First-principles data

r²SCAN+rVV10 predicts that ThS2O7(SO4) (C2) has a mean atomic volume of 13 Å³ per atom. r²SCAN+rVV10 gives BaBi3 (Pm-3m) a mean atomic volume of 33 Å³ per atom. r2SCAN predicts that BaRu2Si2 (P6_222) has a mean atomic volume of 20 Å³ per atom. r2SCAN gives YNiP (P6_3/mmc) a mean atomic volume of 17 Å³ per atom. r2SCAN predicts that Ca4MgO5 (R-3m) has a mean atomic volume of 13 Å³ per atom. r2SCAN gives CrB-type SrSi a mean atomic volume of 28 Å³ per atom. As measured, it has a volume of 27.64 Å³/atom (diffraction). PBE predicts that Tb2SnS5 (Pbam) has a mean atomic volume of 21 Å³ per atom. Measurements on it find a volume of 20.64 Å³/atom (293 K, diffraction). r2SCAN predicts that BaYAgTe3 (Cmcm) has a mean atomic volume of 33 Å³ per atom. In the lab, it shows a volume of 31.42 Å³/atom (diffraction). PBE predicts that La2S (P-3m1) has a mean atomic volume of 32 Å³ per atom. HSE06 gives MoCl3 (C2/m) a mean atomic volume of 28 Å³ per atom. As measured, MoCl3 (C2/c) has a volume of 22.32 Å³/atom (diffraction). r2SCAN predicts that Ca3GeO5 (P6_3mc) has a mean atomic volume of 14 Å³ per atom. r²SCAN+U gives CuTi2O5 (C2/c) a mean atomic volume of 11 Å³ per atom.